Simulation summary

zinc-blende GaAs (F-43m), vacancy of As next to a vacancy of Ga, in its lowest form at each charge by HSE06 => (0/-2) CTL above the VBM 0.78 eV, ∂(ε(0/-2) − E_VBM)/∂P -80 meV/GPa, pressure coefficient of the (0/-2) transition level relative to the conduction band, as depth below the CBM 197 meV/GPa
amorphous oxide of Ga and Zn in the atomic ratio 1:2, Ga atom (bonded to 4 O; to 5 O without the defect; 3.41 Å from the defect) at interstitial H (charge -1; as H on metal; nearest metals Zn at 1.6 Å, Zn at 1.8 Å, Ga at 2.8 Å, Ga at 2.9 Å and Ga at 3.1 Å) by r²SCAN (remark: not checked against measurements; a learned potential made the glass; usually not the lowest form at this charge; without the cell's charged background, about 0.2 eV higher per unit of positive charge; with the core hole its sign may differ) => initial-state Ga 1s core-level binding energy shift relative to the Ga average in the defect-free film 0.29 eV, ΔEB(Ga 1s, initial state) with respect to the same site in the defect-free cell -0.16 eV
the second transition state in the aqueous cleavage of the Si-C bond of SiF-CH2 at a corner of the cage Si4(CH2)6, whose other corners bear H (a cluster model of SiC) by OH⁻, 3 further explicit waters, etchant at 1 mol/L, associative path; at this point: Si-C breaks and H transfer by ωB97M-V/SMD//B3LYP-D4 => Wiberg bond order (WBO) of the silicon–carbon bond to the leaving group 0.17, IAO net charge q(Si) of the central atom 1.71 e, charge of the departing C atom in the intrinsic atomic orbital basis -1.23 e
Cu(111) (clean surface), reaction Hf(NEtMe)4 → Hf(NEtMe)3* + NEtMe* (Hf(NEtMe)4 = tetrakis(ethylmethylamido)hafnium) at a full inhibitor layer of ethanol (bound by EtOH → C2H5O* + ½ H2; 4.7 per nm²), 1.48 nm² surface unit cell, gas-phase pressure of 10 Pa by transition-state theory on rev-vdW-DF2//r2SCAN+rVV10 (remark: not checked against measurements; from a constrained structure, not a true saddle; the inhibitors move aside, over an unknown barrier; with estimated vibrations) => log10 of the rate constant from the adsorbed state in s⁻¹ at 250 °C 0.1
the gas-phase dissociative ionization e⁻ + Zr(vinyl)Cl3 → ZrCl3 + C2H3⁺ + 2 e⁻ by PBE0-D3(BJ)//ωB97X-D3(BJ) (remark: not checked against measurements) => thermodynamic threshold energy at 0 K 12.01 eV
reaction ScCp2Cl(g) + 2 [Al(N(CH3)2)3]2(g) → Al3Sc(s) + AlCl(g) + 12 CH3NCH2(g) + 5 C2H2(g) + 6 H2(g) by RPBE//rev-vdW-DF2 (remark: this method missed its lab check, putting depositions too far uphill) => electronic energy change of the reaction, ΔE 27.82 eV, reaction free energy at 200 °C with each gas at 1 bar 9.11 eV, reaction free energy at 300 °C with each gas at 1 bar 5.80 eV, reaction free energy at 400 °C with each gas at 1 bar 2.46 eV
gas-phase dissociative electron attachment e⁻ + ZnMe(SiH3) → Zn(SiH3) + CH3⁻ by B2GP-PLYP-D3(BJ)//ωB97X-D3(BJ) (remark: not checked against measurements) => thermodynamic threshold energy at 0 K 2.99 eV
clean (001) surface of C54-TiSi2, reaction Ru(tmm)(CO)3 → Ru(CO)3* + tmm* (Ru(tmm)(CO)3 = tricarbonyl(trimethylenemethane)ruthenium), slab cell with a surface area of 1.57 nm² by r2SCAN+rVV10 (remark: this method missed its lab check on barriers; from a constrained structure, not a true saddle; the slab has a lower form) => activation energy from the adsorbed state 0.27 eV, apparent activation energy relative to the separated reactants -2.71 eV
an extra Cl atom in amorphous Ta2N, in one cell, at the highest saddle of the easiest endless path, with nearby atoms Ta 2.37, Ta 2.37, Ta 2.37, Ta 2.38, Ta 2.63, Ta 2.78 Å away by r²SCAN (remark: a learned potential made the glass) => Bader atomic charge q(Cl) -1.08 e, est. partial vol. of Cl 17.2 Å^3, largest displacement of any host atom (here Ta) 0.64 Å
the gas-phase reaction La(SiH3)Cl2 → LaCl2 + SiH3 by a collision-limit estimate on ωB97M-V//PBE0-D3(BJ) (remark: not checked against measurements) => log10(k∞,max/s⁻¹) at 200 °C -9.4, log10(k∞,max/s⁻¹) at 300 °C -4.8, log10(k∞,max/s⁻¹) at 400 °C -1.5
RuF5(ad) + SiH3(ad) → RuF4(ad) + SiH3F(ad) on RuSi(110) (CsCl prototype, Ru/Si termination) by harmonic transition-state theory on optB88-vdW//rev-vdW-DF2 (remark: the same calculation in rev-vdW-DF2 missed its lab check on barriers; the saddle has no imaginary mode on a rigid slab; further bonds break past the saddle) => log10 k_fwd (s⁻¹ per site, unit coverages) at 200 °C -2.9, log10 k_fwd (s⁻¹ per site, unit coverages) at 300 °C -0.7, log10 k_fwd (s⁻¹ per site, unit coverages) at 400 °C 0.9, log₁₀(k_−1/s⁻¹), reverse step, per site with θ = 1 for each reacting adsorbate, T = 300 °C -8.7
Rb3Cu8S6 (C2/m, no. 12), r²SCAN geometry, b < c < a setting by LAK + Boltzmann transport with a constant mean free path (remark: not checked against measurements) => relative resistivity change in a transverse magnetic field (orbital effect, averaged over three axes, B times mean free path of 100 T nm) 1.9 %, relative resistivity change in a transverse magnetic field (orbital effect, averaged over three axes, B times mean free path of 1000 T nm) 46 %, longitudinal orbital magnetoresistance Δρ/ρ at Bℓ = 100 T nm, averaged over three axes 1.5 %, longitudinal orbital magnetoresistance Δρ/ρ at Bℓ = 1000 T nm, averaged over three axes 34 %
non-crystalline In–Ga–Zn oxide with [In]:[Ga]:[Zn] = 2:3:1, O atom (bonded to 1 In, 2 Ga and 1 Zn at 1.87 to 2.09 Å), quenched sample no. 2, free of defects by r²SCAN (remark: such values missed their lab check; a learned potential made the glass) => C_Q (e²qQ/h) of ¹⁷O 2.05 MHz, quadrupolar asymmetry parameter ηQ 0.71
the gas-phase reaction SnCl3(NEt2) → SnHCl3 + EtN=CHMe by transition-state theory on CCSD(T)//PBE0-D3(BJ) (remark: not checked against measurements) => log10 of the high-pressure-limit rate constant in s⁻¹ at 200 °C -12.3, log10 of the high-pressure-limit rate constant in s⁻¹ at 300 °C -7.8, log10 of the high-pressure-limit rate constant in s⁻¹ at 400 °C -4.6
amorphous phase of MgSiO3, reaction Si-O + HF → Si-F + H-O of one molecule with one Si-O bond, for a representative 1.62 Å bond between the Si under attack (bound to 4 O) and the leaving-group O (bound to 1 Si and 2 Mg, at 98° and 130° to the bond) by rev-vdW-DF2 on r2SCAN+rVV10 geometries (remark: the same calculation in r2SCAN+rVV10 missed its lab check on reaction energies; a learned potential made the glass; other bonds change too; the search is unsure in glasses with a metal) => E(product) − E(empty glass) − E(free molecule) -0.05 eV
hexagonal lanthanum oxide, interstitial H paired with interstitial H, charge +2, at a 4-fold site of O, C1 but nearly Cs symmetry, local vibrational mode: the highest of 6, shared by the defect's H and H by r²SCAN => fractional contribution to the mode's kinetic energy from the defect's other hydrogen atom 0.68, fraction of the mode's kinetic energy on one of the two H atoms of the defect 0.25, fraction of the mode's kinetic energy on one O atom 0.99 Å from the defect H atom 0.05, tilt of the oscillation direction away from the c-axis for the other H atom of the defect complex 60 deg
otherwise H-passivated 4H-SiC(0001) surface with bilayer-high steps, reaction C2H2(g) → C2H2* (addition to dangling bonds; one C atom bonds to each site) at an atom of a step's edge and a top atom bonded to it (bare C and bare Si), lateral cell area of 2.62 nm² by ωB97M-V//r2SCAN+rVV10 (remark: not checked against measurements) => energy of adsorption before reaction, with negative values for bound states -0.68 eV, energy of reaction, from isolated reactants to product -2.97 eV
zinc oxide (ZnO) (P63mc, no. 186), Ag_Zn at the (0001) I1 stacking fault, charge state -1 by r²SCAN (remark: not checked against measurements) => dopant segregation energy at the site closest to the fault plane, taken from the side of the polar fault with the lower dopant energy, negative values meaning segregation is favored -0.002 eV, minimum segregation energy over sites near the planar fault, for the side of the polar fault on which the defect has the lower energy, negative if bound to the fault -0.010 eV
the aqueous cleavage of the Si-O bond of SiF3-OPO(OH)2 (a cluster model of phosphosilicate glass) by HF2⁻, 3 further explicit waters, etchant at 1 mol/L, associative path by r2SCAN-D4/SMD//B3LYP-D4 (remark: this method missed its lab check; the change with temperature is unreliable) => decadic logarithm of the Eyring–Polanyi rate per bond in s⁻¹ at 80 °C with etchant at 1 mol dm⁻³ 7.6
solution-phase reaction H2O2 + SiH(GeH3)2(SiH3) → H2O + SiH(GeH3)2(OSiH3) (solvent: water), pure water as a continuum only, non-dissociated solutes at 1 mol/L by LC-ωPBE-D3(BJ)/SMD//B3LYP-D4 (remark: checked against only a few measurements) => ΔG of reaction (25 °C) -470.2 kJ mol⁻¹
diamond cubic Si (Fd-3m), Zn on Si's site next to interstitial O, in its lowest form at each charge by r²SCAN (remark: the pair may not be bound) => (-1/-2) CTL above the VBM 0.73 eV, ∂(ε(-1/-2) − E_VBM)/∂P -3 meV/GPa, pressure coefficient of the (-1/-2) transition level relative to the conduction band, as depth below the CBM -15 meV/GPa
reaction Ir(C2H4)2Cp(g) + 1/2 H2(g) → Ir(s) + CpH(g) + 2 C2H4(g) by optB88-vdW//rev-vdW-DF2 (remark: this method missed its lab check, putting depositions too far uphill) => electronic energy change of the reaction, ΔE -0.15 eV, reaction free energy at 200 °C with each gas at 1 bar -1.41 eV, reaction free energy at 300 °C with each gas at 1 bar -1.66 eV, reaction free energy at 400 °C with each gas at 1 bar -1.91 eV
V3B4 (Immm, no. 71) by rev-vdW-DF2 => cell volume per atom 8 Å^3/atom; vs experiment: volume 8.62 Å³/atom (295 K, diffraction)
Rh (Fm-3m), under a constant hydrostatic tension of 2 GPa, in tension along [100], other stresses relaxed, stress and strain counted from the hydrostatic state by r²SCAN (remark: run without spin, though a magnetic state lies lower at the highest stress; past the first instability in r2SCAN) => smallest Christoffel matrix eigenvalue ρv² over all directions at 12.5% tensile strain 59.5 GPa, smallest Christoffel matrix eigenvalue ρv² over all directions at 15% tensile strain 31.2 GPa, smallest Christoffel matrix eigenvalue ρv² over all directions at 22.5% tensile strain 13.2 GPa
ditantalum nitride (Ta2N) (P-3m1, no. 164), random distribution of Al on the Ta sublattice, defect-to-lattice-site ratio 12.1:100, corresponding to 18% of the tantalum positions by GGA-PBEsol => minimum interatomic distance r_min for Al-Al pairs 2.74 Å, d_min(Al–N) 2.03 Å, d_min(Al–Ta) 2.74 Å, minimum interatomic distance r_min for N-N pairs 2.79 Å, d_min(N–Ta) 2.09 Å, minimum interatomic distance r_min for Ta-Ta pairs 2.83 Å
amorphous In-Ga oxide (In:Ga = 1:1), O atom (bonded to 1 In and 2 Ga; 2.60 Å from the defect) at interstitial H (charge -1; as a hydroxyl; nearest metals Ga at 2.4 Å, In at 2.6 Å, In at 2.7 Å, Ga at 2.8 Å and Ga at 2.9 Å) by HSE06 on r2SCAN geometries (remark: such values missed their lab check; a learned potential made the glass; the structure isn't a minimum in HSE06; metals trap two of the electrons, and in HSE06 such forms are almost never as stable as charge +1; includes a lasting rearrangement of the glass) => C_Q (e²qQ/h) of ¹⁷O 6.39 MHz
*AlHCl → *AlCl + *H on the Al/Rh-terminated RhAl(110) facet by r2SCAN+rVV10//rev-vdW-DF2 (remark: this method puts whole depositions too far uphill; a bond is so stretched that an adsorbate may be little more than its pieces) => energy change of the surface reaction, each species adsorbed on its own -0.12 eV
beta-silicon nitride, Ag atom occupying a Si lattice site, total magnetization (μB): 2 for q = -1, 1 for q = -2 by HISS (remark: such values missed their lab check) => relaxation energy in charge state -1, from the equilibrium geometry of charge state -2 0.62 eV, mean number of phonons emitted (Huang–Rhys factor) on relaxing in charge state -1 from the charge -2 geometry 12, effective phonon energy ħΩ in charge state -1, along the -1/-2 configuration coordinate 41 meV, relaxation energy in charge state -2, from the equilibrium geometry of charge state -1 0.66 eV, mean number of phonons emitted (Huang–Rhys factor) on relaxing in charge state -2 from the charge -1 geometry 12, effective phonon energy ħΩ in charge state -2, along the -1/-2 configuration coordinate 43 meV
Pd2PbBi (Cm, no. 8), r2SCAN-optimized geometry with lattice parameters c < a < b by r²SCAN => average Fermi velocity 6.70 ×10⁵ m/s
BPSG with an atomic ratio B:P:Si = 3:2:14 (modeled as Si28B6P4O75), reaction B-O + H2 → B-H + H-O of one molecule with one B-O bond, at one B–O–Si linkage of 149° chosen for a low-energy product, scissile bond 1.36 Å, 3 O around the attacked B, 1 B and 1 Si around the leaving O by PBE0-D3(BJ) on r2SCAN+rVV10 geometries (remark: the same calculation in r2SCAN+rVV10 missed its lab check on reaction energies; the glass is a bond-switching model; other bonds change too) => E(product) − E(empty glass) − E(free molecule) 0.32 eV
acidic Si–O hydrolysis (cluster: Si(OH)3-OSi(OH)3, model for: SiO2, etchant: aq. H3O⁺), no further explicit waters, etchant at 1 mol/L, associative path by ωB97M-V/SMD//B3LYP-D4 (remark: this method missed its lab check; with so few waters the separated reactants lie too high, so the etchant seems too reactive) => ΔEel(separated reactants → reactant complex) -55.4 kJ mol⁻¹, electronic energy of TS1 (Si–O bond formation) relative to the isolated reactants 41.6 kJ mol⁻¹, electronic energy of the adduct intermediate relative to the separated reactants 3.9 kJ mol⁻¹, electronic energy of TS2 (Si-O bond cleavage) relative to the separated reactants 17.7 kJ mol⁻¹, electronic energy change from the isolated reactants to the product complex -2.3 kJ mol⁻¹
anatase polymorph of TiO2 with substitution of 1 Ti by Ca and 2 O by F in every 16 formula units, lowest in energy of the arrangements tried, relaxed to σij = 0, P-4m2 space group by r2SCAN+rVV10 (remark: not checked against measurements) => fractional contribution of oxygen to the valence band edge 0.94, Ti-projected weight of the conduction band edge 0.98